First-principles data

- Pt4SbTe7 (P3m1, trigonal): optB86b-vdW computed band gap 0.00 eV
- LuRu2Al (Fm-3m, cubic): r2SCAN meta-GGA computed band gap 0.00 eV
- CaBiS2I (C2/m, monoclinic): HSE06 hybrid DFT computed band gap 2.47 eV
- ReCl4 (rhenium(IV) chloride) (Pm-3m, cubic): r2SCAN meta-GGA computed band gap 0.00 eV
- NbTeICl2 (P2/c, monoclinic): HSE06 hybrid DFT computed band gap 1.60 eV
- DyMoO4Cl (C2/m, monoclinic): HSE06 hybrid DFT (remark: 4f levels left out) computed band gap 3.85 eV
- KAg3S2 (C2/m, monoclinic): DD-r2SCANH with spin-orbit coupling computed band gap 1.33 eV
- Ca3TeO6 (P21/c): DD-r2SCANH with spin-orbit coupling computed band gap 7.02 eV
- ordered Rb0.5Li0.5YTe2 (R-3m, rhombohedral): HSE06 hybrid DFT computed band gap 1.88 eV
- Er3NiAl2Si3 (Amm2, orthorhombic): r2SCAN meta-GGA (remark: 4f levels left out) computed band gap 0.00 eV
- MnFe3Si2 (P-3m1, trigonal): r2SCAN meta-GGA computed band gap 0.00 eV
- CaBe(CO3)2 (C2221, orthorhombic): HSE06 hybrid DFT computed band gap 7.21 eV
- LiGaSe2 (I-42d): DD-RSH-CAM with spin-orbit coupling computed band gap 3.64 eV; vs measured: band gap = 3.4 eV (powder, optical band gap)
- BaGaSiH (P3m1, trigonal): HSE06 hybrid DFT computed band gap 1.00 eV
- LiCo2(PO4)2 (C2, monoclinic): r2SCAN+U computed band gap 0.85 eV
- CsMg4Bi3 (P4/mmm, tetragonal): HSE06 hybrid DFT computed band gap 1.09 eV